Simulation summary

When Al₄CdCoO₈ (space group F4̄3m) (lattice fixed to that of CoCuAl₄O₈) is calculated with r²SCAN, the net magnetization is 0.21 μB per atom.
We ran SOGGA11 on O₃S (space group P4̄2₁c) and found that its median optical transition energy is 10.57 eV.
We ran PET-OMat-S (machine-learned potential) on Co₄RuW (space group F4̄3m) and found that its mean atomic volume is 11.9 Å³/atom.
When AlGaMn₄N₂ (space group P6̄m2) is calculated with GGA-PBEsol, the average DOS within approximately ±0.2 eV of the Fermi level is 0.649 states/eV per atom, the spin polarization near the Fermi level is -33.71 % and the maximum atom-resolved spin moment is 1.601 μ_B.
We ran LDA on Cr₂Ru (space group Fd3̄m) and found that its mean atomic volume is 11.6 Å³/atom.
We ran GGA-PBEsol on Mo₃Ta (space group Immm) and found that its average DOS within approximately ±0.2 eV of the Fermi level is 0.471 states/eV per atom and its mean Fermi velocity ⟨vF⟩ is 7.552 10⁵ m/s.
When AlBi₂ClS₄ (space group C2/m) (under 1.5 GPa pressure) is calculated with PET-MAD-S 1.6 (machine-learned potential), the mean atomic volume is 22.0 Å³/atom.
We ran r²SCAN on BiFeSbSc₃Ti₃ (space group P6̄2m) and found that its calculated energy band gap is 0.00 eV.
When 1T-NbS2 (space group P-3m1) is calculated with RPA@r2SCAN, the ΔE relative to R3m is 38.31 meV/atom.
We ran GGA-PBEsol on Ge₂Ni (space group C2/m) (uniaxial strain ∥ [100]: +1.5%) and found that its calculated energy band gap is 0.00 eV.
We ran PET-OMat-S (machine-learned potential) on CrFe₃Ti₄ (space group P4/mmm) and found that its lowest q = 0 optical phonon frequency ν_opt (minus sign if imaginary) is 90.75 cm-1.
We ran GGA-PBEsol on La4Bi3Te (space group P2/c) and found that its enthalpy of formation is -1.22 eV/atom.
When N₃Nb₂Ti (space group Immm) is calculated with r²SCAN, the d_max from Nb to its first coordination shell is 2.231 Å.
When Fe₁₄MnSi (space group Cmmm) is calculated with PET-OMat-S (machine-learned potential), the lowest q = 0 optical phonon frequency ν_opt (minus sign if imaginary) is 103.8 cm-1.
We ran HSE06 on O₆Pb₂SrTi (space group F4̄3m) and found that its unit cell dimension a is 8.119 Å, its mass per unit volume is 8.016 g cm⁻³ and its average nearest-neighbor distance ⟨dNN⟩ is 2.146 Å.
When Co₅Mo (space group Cmmm) is calculated with GGA-PBEsol, the enthalpy of formation is 0.03 eV/atom.
We ran SCAN+rVV10 on Co₄CuNi₃ (space group P2/m) and found that its net magnetization is 1.18 μB per atom.
We ran PET-OMat-S (machine-learned potential) on CoNiSc₆ (space group Pmmm) (uniaxial strain ∥ [010]: +1.2%) and found that its mean atomic volume is 20.4 Å³/atom.
We ran r2SCAN+SOC on Al₃Cu₃ScZr₂ (space group Amm2) and found that its calculated energy band gap is 0.00 eV.
When Cl₄MgMn (space group P2/m) is calculated with rev-vdW-DF2, the enthalpy of formation is -1.62 eV/atom.
We ran r2SCAN-L on A15 SnV₃ (-1.5% equibiaxial strain in (111), other strain components zero) (remark: doubtful: the average over energy may be far from the value at the Fermi level itself, and can even change the other way) and found that its average DOS within approximately ±0.2 eV of the Fermi level is 1.508 states/eV per atom.
We ran PET-OMat-S (machine-learned potential) on CaMn₂Rb₂Te₄ (space group C2/m) and found that its bulk modulus B0 is 19 GPa.
We ran PET-OMat-S (machine-learned potential) on Al₃Pd₂Y (space group P6/mmm) and found that its mean atomic volume is 17.7 Å³/atom.
We ran r2SCAN+SOC on HfMoO₈TiZr (space group P222) and found that its calculated energy band gap is 0.65 eV.
We ran GGA-PBEsol on CsRbH2Cl4 (space group I422) and found that its enthalpy of formation is -1.36 eV/atom.
When La₅P₄Se (space group R3̄m) is calculated with HSE06, the average DOS within approximately ±0.2 eV of the Fermi level is 0.201 states/eV per atom.
When LiNbO3-type ZnGeO3 (space group R3c) (-2.4% biaxial strain in the (11-20) plane) is calculated with r²SCAN, the photon energy at which the absorption coefficient reaches 10 μm⁻¹ is 4.526 eV, the 589 nm reflectivity is 11.87 %, the optical constant n at 589 nm is 2.051, the imaginary refractive index (589 nm) is 0.000, the optical constant n at 193 nm is 2.346 and the imaginary refractive index (193 nm) is 0.421.
When NpSi₂ (space group C2/c) (uniaxial strain ∥ [010]: +1.2%) is calculated with GGA-PBEsol, the mean atomic volume is 17.8 Å³/atom.
When BaS₄SrTl₄ (space group P2/m) is calculated with r2SCAN+rVV10, the unit cell dimension a is 7.472 Å, the lattice parameter b is 4.302 Å, the unit cell dimension c is 9.637 Å, the mass per unit volume is 6.498 g cm⁻³, the average nearest-neighbor distance ⟨dNN⟩ is 2.967 Å and the lattice parameter β (conventional cell) is 105.0 °.
When AlFe₂Mn (space group F4̄3m) is calculated with GGA-PBEsol (remark: not the ground state), the net magnetization is 1.68 μB per atom. In the lab, AlFe2Mn (Fm-3m) shows a saturation moment per atom of 0.395 μB (magnetization).
When Fe₂Pd₇Pt₃ (space group C2/m) (under +1.8% shear between [010] and [100]) is calculated with vdW-DF-cx, the net magnetization is 0.74 μB per atom.
We ran HISS on C₆H₈N₂O₂Te (space group P2₁/c) and found that its calculated energy band gap is 3.15 eV.